Simulation summary

## Ba3Fe2S6 (space group I4/mmm)
PBEsol results
remark: not the ground state
atomic volume: 23.8 Å^3/atom

## LiIrS2 (space group R-3m)
BEEF-vdW results
atomic volume: 16.3 Å^3/atom

## Heusler TiCu2In (space group Fm-3m)
PBEsol results
atomic volume: 14.6 Å^3/atom
observed: volume 15.05 Å³/atom (diffraction)

## TlNbO3 (thallium metaniobate) (space group P4mm)
r²SCAN results
atomic volume: 16.0 Å^3/atom

## Sr3Ca3Pt3AgAu2 (space group C2)
SevenNet-0 (machine-learned potential) results
atomic volume: 26.6 Å^3/atom

## Co3IrSb4Te4 (space group R3)
SevenNet-0 (machine-learned potential) results
atomic volume: 21.3 Å^3/atom

## Cu6In2N (space group Fm-3m)
SOGGA results
atomic volume: 12.9 Å^3/atom

## GdIr2Si2 (space group I4/mmm), -1% biaxial strain in the (001) plane
HSEsol results
atomic volume: 15.9 Å^3/atom

## Mg2Cd4SeTe5 (space group P3m1)
LDA results
atomic volume: 31.5 Å^3/atom

## ZrMoS4 (space group Pm)
SCAN+rVV10 results
atomic volume: 20.0 Å^3/atom

## SrS2 (space group I4/mcm)
PBEsol+D3(BJ) results
atomic volume: 22.4 Å^3/atom

## HfWTi2C4 (space group R3m)
r²SCAN results
atomic volume: 10.7 Å^3/atom